Ni2AgSn (space group Fm-3m, #225) (lattice parameters set to Ni2PdSn values) was studied in DFT-r2SCAN, where its DOS(E_F) equals 0.497 states/eV per atom and its Fermi velocity averaged over the Fermi surface equals 6.979 10⁵ m/s.

Na4MnF7 (space group I-4m2, #119) was studied in PBE+U, where its magnetization M equals 0.00 μB/atom.

In2GaN3 (space group Cm, #8) (under uniaxial strain of -1.2% in the [001] direction) was studied in DFT-PBE, where its strain energy equals 1.021 meV per atom and its uniaxial stress (tension positive) equals -1.883 GPa.

HfTiRu2O8 (space group P2/m, #10) (under uniaxial strain of +2.4% in the [100] direction) was studied in DFT-PBEsol (remark: doubtful: the average over energy may be far from the value at the Fermi level itself, and can even change the other way), where its density of states N(E) averaged over approximately E_F ± 0.4 eV equals 0.648 states/eV per atom.

AgInSn (space group P3m1, #156) was studied in TPSS (remark: doubtful: it includes the strain energy of another functional's geometry), where its formation enthalpy equals 0.03 eV per atom.

In the lab, SiC (P3m1) shows a volume of 10.35 Å³/atom (diffraction). Within DFT-PBEsol, 14H-SiC (space group P3m1, #156) is found to have a V/N of 10.4 A^3/atom.

Experiment gives WN (P-6m2) a volume of 10.23 Å³/atom (diffraction). WC-type WN was studied in LAK, where its V/N equals 10.3 A^3/atom.

Sr2ZrTiO6 (space group I4/m, #87) (-1.5% (110) biaxial strain) was studied in rigid-ion Morse (force field), where its V/N equals 12.9 A^3/atom.

Li3Co2AuO6 (space group C2/m) was studied in WC (remark: doubtful), where its density of states N(E) averaged over approximately E_F ± 0.4 eV equals 0.498 states/eV per atom.

A 2D sheet of SnSe (ε_biax = +1% in plane) was studied in DFT-PBEsol, where its EA equals 3.55 eV.

ScLuAl2O6 (space group P2_1/c, #14) was studied in rVV10, where its hole effective mass m_h* harmonically averaged over directions equals 1.242 m_e.

CaF2-type CoSi2 (-1.5% (001) biaxial strain) was studied in DFT-r2SCAN, where its density of states N(E) averaged over approximately E_F ± 0.2 eV equals 0.321 states/eV per atom and its Fermi velocity averaged over the Fermi surface equals 7.895 10⁵ m/s.

Within DFT (LDA), Ru2NiAgAl4 (space group R-3m, #166) is found to have a formation enthalpy of -0.51 eV per atom.

Ti2CS2 (space group I4/mmm, #139) was studied in r²SCAN+rVV10, where its V/N equals 17.7 A^3/atom.

Within GW (G0W0@PBE), ScYN2 (space group P3m1, #156) is found to have a computed VBM–CBM gap of 2.22 eV.

NaCl-type CdTe was studied in DFT (LDA), where its density of states N(E) averaged over approximately E_F ± 0.2 eV equals 0.451 states/eV per atom and its Fermi velocity averaged over the Fermi surface equals 6.088 10⁵ m/s.

MgAl2ZrO6 (space group P4/mmm) was studied in PW91, where its V/N equals 9.8 A^3/atom.

Within SevenNet-0 (machine-learned potential), Pb3CdSn2Se6 (space group Cmmm, #65) (remark: without LO-TO splitting) is found to have a maximum zone-center phonon frequency (no LO-TO splitting) of 136 cm-1.

Within MACE-MPA-0 (machine-learned potential), Ti2NbN3 (space group C2/m, #12) ((001)-plane biaxial strain: -3%, cell clamped out of plane) is found to have a strain energy of 36.20 meV per atom and a mean in-plane normal stress in the tension-positive convention of -20.72 GPa.

Within DFT (LDA), HfZrO4 (space group P2_1/c, #14) is found to have a formation enthalpy of -3.92 eV per atom.

C14 ScFe2 (space group P63/mmc) (-3% biaxial strain in the (10-10) plane, other dimensions held) was studied in PET-OMat-S (machine-learned potential), where its strain energy equals 17.68 meV per atom and its mean in-plane normal stress in the tension-positive convention equals -7.407 GPa.

Within PBE+D3(BJ), Bi4Sb2Te5Se (space group P3m1, #156) (+2% (0001) biaxial strain) is found to have a length of lattice vector a of 4.434 Å, a unit-cell parameter c of 22.96 Å, a ρ_calc of 7.630 g cm⁻³, an average nearest-neighbour interatomic distance of 3.071 Å, a shortest Bi–neighbor distance in the first coordination shell of 3.011 Å and a d_max from Bi to its first coordination shell of 3.264 Å.

YCd4PO4 (space group P4/mmm) (+1.6% biaxial strain in the (001) plane) was studied in DFT (LDA), where its strain energy equals 5.633 meV per atom and its mean in-plane normal stress in the tension-positive convention equals 3.692 GPa.

In experiments on In0.5Ga0.5N (alloy, wurtzite, P63mc), the band gap is 1.75 eV (film, 295 K, optical absorption). Within PBE0@PBE, InGaN2 (space group P3m1, #156) is found to have a computed direct band gap of 1.653 eV.